Simulation summary

[LDA (VWN)] orthorhombic Mn5Pt (Cmmm): total magnetic moment per atom = 0.0 μB per atom
[PBEsol] monoclinic Ba2MnP2O8 (C2/m), (001) plane strained biaxially by +1.6%, remaining dimensions unchanged: theoretical E_gap = 0.8 eV
[r2SCAN] tetragonal MgCdSc3Ag (I4/mmm), (110) plane strained biaxially by +2%, remaining dimensions unchanged: ⟨dNN⟩ = 3.043 Å, shortest Sc nearest-neighbour distance = 2.995 Å, first-shell Sc bond distance (max.) = 3.774 Å
[HSEsol] Sn2TiSe5S (Cm): theoretical E_gap = 0.5 eV
[rVV10] tetragonal Al2CS (P-4m2): theoretical E_gap = 0.6 eV
[SevenNet-l3i5 (machine-learned potential)] tetragonal Ca2GdIn9 (I4/mmm): minimum optical phonon frequency ω_min at the Γ point (imaginary modes negative) = 13.54 cm⁻¹
[r2SCAN] rhombohedral NaLi2Rh3Te6 (R-3) (remark: doubtful: the gap is so narrow that the bands may be inverted): hole conductivity effective mass (directional harmonic mean) = 0.525 m_e
[HSE06] monoclinic SrCaPd2Ga4Si2 (C2): mean atomic volume = 19 A^3/atom
[r2SCAN] tetragonal LaRh2Ga2 (P4/nmm): lattice parameter along the a axis = 4.334 Å, c-axis length = 10.02 Å, theoretical density = 8.543 g/cm3, ⟨dNN⟩ = 2.647 Å [observed: a = 4.342, c = 9.917 Å (powder XRD)]
[SCAN] tetragonal LiLaRu2O6 (P4/mmm): electronic DOS in a window of about ±0.2 eV centered on the Fermi energy = 0.639 states/eV per atom
[WC] CsCl-type CoSi, -4.5% (001) biaxial strain: total magnetic moment per atom = 0.2 μB per atom
[PET-OMAD-S (machine-learned potential)] monoclinic In5AlP4Sb2 (Pm): mean atomic volume = 27 A^3/atom
[LDA] tetragonal CrNi6Sn (P4/mmm), +1% axial strain in the [001] direction: total magnetic moment per atom = 0.2 μB per atom
[MACE-MPA-0 (machine-learned potential)] In2CuTiS4 (Amm2): heat of formation = -0.6 eV per atom
[HSE06] K2ScTlCl6 (R3), R3 order with 100% unlike pairs: lattice parameter along the a axis = 7.586 Å, c-axis length = 19.56 Å, theoretical density = 2.761 g/cm3, ⟨dNN⟩ = 2.692 Å
[r2SCAN] chalcopyrite MgSiP2, -3% axial strain in the [110] direction: hole conductivity effective mass (directional harmonic mean) = 0.392 m_e, strain energy per atom = 5.415 meV per atom, uniaxial tensile stress (negative in compression) = -2.796 GPa